Crystal & Space group & Case & Method & Remark & Result & lab value \\
\hline
In$_{2}$GaP$_{2}$As & Imm2, orthorhombic & - & LDA & - & theoretical largest eigenvalue gap in the neighborhood of the Fermi level 0.538 eV; theoretical occupied-unoccupied gap 0.538 eV & - \\
GeSb$_{2}$S$_{4}$ & R3m, rhombohedral & neutral O in an interstitial position, 28-atom supercell & LDA & - & theoretical largest eigenvalue gap in the neighborhood of the Fermi level 0.364 eV; theoretical occupied-unoccupied gap 0.364 eV & - \\
zinc-blende ZnS & - & - & HSE06@PBE & - & theoretical largest eigenvalue gap in the neighborhood of the Fermi level 3.321 eV; theoretical occupied-unoccupied gap 3.321 eV & band gap 3.54 eV (sphalerite, 298 K) \\
Mo2SSe2Te & P3m1 & - & HSE03 & - & theoretical largest eigenvalue gap in the neighborhood of the Fermi level 0.517 eV; theoretical occupied-unoccupied gap 0.517 eV & - \\
In2AlP2As & P3m1 & Se substituting for P (next to 3 Al and 1 In), 1 in 8 & PBE+D3(BJ) & - & theoretical largest eigenvalue gap in the neighborhood of the Fermi level 0.223 eV; theoretical occupied-unoccupied gap 0.000 eV & - \\
Pb$_{3}$ZrTi$_{2}$O$_{9}$ & Pmm2, orthorhombic & Sb at the Pb position (site 2 of 2), 1 out of 6 & PBEsol & - & theoretical largest eigenvalue gap in the neighborhood of the Fermi level 2.248 eV; theoretical occupied-unoccupied gap 0.000 eV & - \\
BiSb3S2Te4 & P1 & neutral Te-on-S antisite (3-fold site), 30-atom cell & PBE0 & - & theoretical largest eigenvalue gap in the neighborhood of the Fermi level 0.983 eV; theoretical occupied-unoccupied gap 0.983 eV & - \\
demicheleite-(Br) (BiSBr) & - & - & HSE06@PBE & - & theoretical largest eigenvalue gap in the neighborhood of the Fermi level 2.636 eV; theoretical occupied-unoccupied gap 2.636 eV & band gap 1.88 eV (SbSI type) \\
Ga$_{5}$AlN$_{6}$ & P31m, trigonal & - & HSE06 & - & theoretical largest eigenvalue gap in the neighborhood of the Fermi level 3.591 eV; theoretical occupied-unoccupied gap 3.591 eV & - \\
ilmenite-type MnNiO$_{3}$ & - & neutral Mn vacancy, 40-atom supercell & r2SCAN & - & theoretical largest eigenvalue gap in the neighborhood of the Fermi level 0.288 eV; theoretical occupied-unoccupied gap 0.000 eV & MnNiO3 (rhombohedral, R-3): band gap 2.2 eV (nanostructure, UV-visible absorption) \\
calcite-type AlBO$_{3}$ & R$\bar{3}$c, rhombohedral & Zn at the Al position, 1 out of 8 & r2SCANh & - & theoretical largest eigenvalue gap in the neighborhood of the Fermi level 7.433 eV; theoretical occupied-unoccupied gap 0.000 eV; net μ$_{spin}$ per cell 1 μB; maximum spin magnetic moment on a single atom 0.074 μB & - \\
GeC3 & P-4m2 & - & optB88-vdW & - & theoretical largest eigenvalue gap in the neighborhood of the Fermi level 1.480 eV; theoretical occupied-unoccupied gap 1.480 eV & - \\
Cd$_{4}$Se$_{3}$Te & Pmm2, orthorhombic & - & r2SCAN+D3(BJ) & - & theoretical largest eigenvalue gap in the neighborhood of the Fermi level 0.832 eV; theoretical occupied-unoccupied gap 0.832 eV & - \\
SnSSe & Imma, orthorhombic & - & HSE06@PBE & - & theoretical largest eigenvalue gap in the neighborhood of the Fermi level 1.115 eV; theoretical occupied-unoccupied gap 1.115 eV & SnSSe (alloy, P-3m1): band gap 1.59 eV (nanostructure, diffuse reflectance) \\
Ba$_{2}$H$_{3}$NO$_{6}$ & P$\bar{6}$2m, hexagonal & K at the Ba position, 1 out of 4 & HSE06 & - & theoretical largest eigenvalue gap in the neighborhood of the Fermi level 4.010 eV; theoretical occupied-unoccupied gap 0.164 eV; net μ$_{spin}$ per cell 1 μB; maximum spin magnetic moment on a single atom 0.139 μB & - \\
TaVO$_{5}$ & P2$_{1}$/m, monoclinic & N at the O position (site 2 of 5), 5% N substitution & PBEsol & doubtful: the moment doesn't fit the electron count, so bands are partly filled on this k-mesh & theoretical largest eigenvalue gap in the neighborhood of the Fermi level 0.471 eV; theoretical occupied-unoccupied gap 0.000 eV & - \\